Computed values

GeBi4Te7 (P-3m1, #164), +4.5% shear, axes [1-100] and [0001]
functional: B3PW91
computed VBM–CBM gap: 1.33 eV
expt.: unstrained GeBi4Te7 (P-3m1): band gap = 0.21 eV (electrical resistivity)

1T-TiS2, uniaxial strain ∥ [11-20]: +2%, transverse dimensions constant
functional: GFN1-xTB (tight binding)
remark: doubtful: it relaxed to a cell whose proportions differ from the given one's by over 8%
computed VBM–CBM gap: 0.00 eV
expt.: TiS2 (P-3m1): band gap = 0.3 eV (give or take 0.1, an indirect gap, at an unstated temperature, by angle-resolved photoemission, on a nearly stoichiometric sample)

K2AgSb (Cmcm, #63), -1.5% [100] uniaxial strain
functional: HSE06
computed VBM–CBM gap: 1.67 eV

K2MgGeCl6 (R-3)
functional: HSE06
computed VBM–CBM gap: 4.30 eV

NiZrO3 (R-3, #148), ε_biax = +1.5% in the (10-10) plane
functional: HSE06
computed VBM–CBM gap: 4.72 eV

Ta2O5 (Pmmn), -1% uniaxial strain along [001]
functional: HSE06
computed VBM–CBM gap: 3.68 eV
expt.: Ta2O5 (phase not stated): band gap = 4.0 eV (n-type)

AuTaF6 (P42/mcm)
functional: HSE06
computed VBM–CBM gap: 3.61 eV

Sr2BiSbO6 (R-3, #148)
functional: evGW0@r2SCAN
computed VBM–CBM gap: 3.77 eV